DFT results

We ran DFT-HSE06 on Sr₂CuTaO₆ (#87) and found that its calculated electronic band gap is 1.20 eV.

We ran DFT-r2SCAN on Cd₃Zn₂Al₂Te₈ (#22) and found that its magnetic moment is 0.00 Bohr magnetons per atom.

We ran DFT-r2SCAN on PdTlPb (#64) and found that its formation enthalpy is -0.20 eV per atom.

We ran r2SCAN+rVV10 on Tl₂Hg₂CdTe₄ (#9) and found that its bulk modulus B0 is 27 GPa.

We ran r2SCAN+rVV10 on alpha-silver metavanadate (#15) and found that its formation enthalpy is -1.86 eV per atom.

When LiMn₅Ge₂ (#122) is calculated with DFT-r2SCAN, the magnetic moment is 0.25 Bohr magnetons per atom.

We ran DFT-PBE on B2 NiSi (Pm-3m) and found that its magnetic moment is 0.00 Bohr magnetons per atom.

We ran DFT-HSE06 on TiOsZnSn (#216) and found that its calculated electronic band gap is 0.33 eV.

We ran DFT-r2SCAN on ScTi₃CN₃ (#221) and found that its V/N is 10.0 Å^3/atom.

We ran DFT-r2SCAN on Ho3RhAu2Cd3H3 (P-62m) and found that its volumetric mass density is 10.91 g cm⁻³ and its density of states at the Fermi level is 0.543 per eV per atom.

We ran DFT-r2SCAN on NiAs₂O₆ (#162) and found that its volumetric mass density is 5.79 g cm⁻³, its E_hull (compound itself excluded from the hull) is -57 meV/atom and its cohesive energy (E_coh) is 4.36 eV per atom.

When CeMgF₆ (#148) is calculated with r2SCAN+U, the shear modulus G is 17.4 GPa and the modulus of elasticity is 31 GPa.

We ran DFT-r2SCAN on TiNi₂B₂ (#139) and found that its formation enthalpy is -0.61 eV per atom.

We ran DFT-r2SCAN on Ti₃Sn (#63) and found that its largest site-resolved magnetic moment is 0.95 μ_B, its spontaneous magnetization is 0.00 T, its magnitude of the spin polarisation of the Fermi-level density of states is 0.0 % and its energy advantage of parallel spin alignment over the best alternative arrangement is -32 meV per magnetic atom.

We ran DFT-r2SCAN on LuMnAsSe (Pmmn) and found that its largest site-resolved magnetic moment is 3.84 μ_B, its spontaneous magnetization is 0.00 T and its energy advantage of parallel spin alignment over the best alternative arrangement is -495 meV per magnetic atom.

We ran DFT-r2SCAN on PuNi2Si2 (I4/mmm) and found that its largest site-resolved magnetic moment is 4.80 μ_B, its spontaneous magnetization is 0.00 T, its magnitude of the spin polarisation of the Fermi-level density of states is 0.0 % and its energy advantage of parallel spin alignment over the best alternative arrangement is -49 meV per magnetic atom.

When EuNiGaAl₃ (#63) is calculated with DFT-r2SCAN, the volumetric mass density is 5.68 g cm⁻³, the E_hull (compound itself excluded from the hull) is 36 meV/atom, the cohesive energy (E_coh) is 3.93 eV per atom and the density of states at the Fermi level is 0.36 per eV per atom.

When CsPbI₃ (cesium lead iodide) (#63) is calculated with the RPA on the volume (on PBEsol's orbitals), the RPA equilibrium volume is 44.78 Å^3/atom. As measured, CsPbI3 (Pnma) has a volume of 47.46 Å³/atom (295 K, diffraction).

We ran DFT-r2SCAN on VCuZn2Ga2 (P4/nmm) and found that its calculated electronic band gap is 0.00 eV.

We ran DFT-PBE on rhombohedral lanthanum nickel manganite (#148) and found that its magnetic moment is 0.50 Bohr magnetons per atom. As measured, La2NiMnO6 (cation-ordered double perovskite, P21/c) has a saturation moment per atom of 0.45 μB (powder, 5 K, magnetometry).

When NaSrP (#189) is calculated with DFT-HSE06, the magnetic moment is 0.00 Bohr magnetons per atom.

When rock-salt thallium bromide is calculated with vdW-DF-cx, the formation enthalpy is -0.80 eV per atom. In experiments on TlBr (Pm-3m), the formation enthalpy is -173.2 kJ/mol (298.15 K).

When WO₃ (tungsten trioxide) (#183) is calculated with DFT-r2SCAN, the volumetric mass density is 6.74 g cm⁻³, the E_hull (compound itself excluded from the hull) is 13 meV/atom and the cohesive energy (E_coh) is 6.42 eV per atom. Experiment gives WO3 (P21/c) a density of 7.16 g/cm³ (specific gravity) and a cohesive energy of 2439.8 kJ/mol (atomisation enthalpy at 298 K).

When LuTaO₄ (lutetium tantalate) (#125) is calculated with r2SCANh, the magnetic moment is 0.00 Bohr magnetons per atom.

When AlMo(OH)₆ (#146) is calculated with r2SCAN+U+rVV10, the V/N is 7.7 Å^3/atom.

We ran optB86b-vdW on K₂PtAs₂ (#65) and found that its V/N is 27.2 Å^3/atom.

We ran DFT-r2SCAN on GdAuGe (#187) and found that its formation enthalpy is -0.85 eV per atom.

When Li₃Ni₂MoO₆ (#12) is calculated with r2SCAN+U, the V/N is 9.2 Å^3/atom.

When Ba₅H₂Se₃F₁₀ (#1) is calculated with GW (G0W0 from HSE06), the calculated electronic band gap is 3.46 eV.

We ran r2SCAN+U on BaMn₂F₆ (#12) and found that its largest site-resolved magnetic moment is 4.20 μ_B, its spontaneous magnetization is 0.00 T and its energy advantage of parallel spin alignment over the best alternative arrangement is -6 meV per magnetic atom.

We ran DFT-r2SCAN on CsFeZnAs₂ (#51) and found that its magnetic moment is 0.00 Bohr magnetons per atom.

We ran r2SCAN+U on Fe2CrO4 (Cmc21) and found that its largest site-resolved magnetic moment is 3.84 μ_B, its spontaneous magnetization is 0.34 T and its energy advantage of parallel spin alignment over the best alternative arrangement is -45 meV per magnetic atom. When Fe2CrO4 (spinel, Fd-3m) is measured, the saturation moment per atom is 0.343 μB.